Calculated properties

crystal, space group, system, method, result, experiment
antifluorite magnesium plumbide, -, uniaxial [110] strain of +2%, PBE, volume per atom 27.9 Å³/atom, "unstrained Mg2Pb (Fm-3m): volume = 26.38 Å³/atom (293 K, diffraction)"
ordered Cd0.5Zn0.5Te, No. 31, (001)-plane biaxial strain: -1%, HSE06@PBE, calculated bandgap energy 1.62 eV, -
Heusler MnNi2Sn, No. 225, -, PBE, E_form -0.18 eV per atom, "formation enthalpy = -118.8 kJ/mol, or -0.3078 eV/atom (298 K, direct reaction calorimetry)"
Sc5In2N7, C2/m, -, PBE, calculated bandgap energy 0.68 eV, -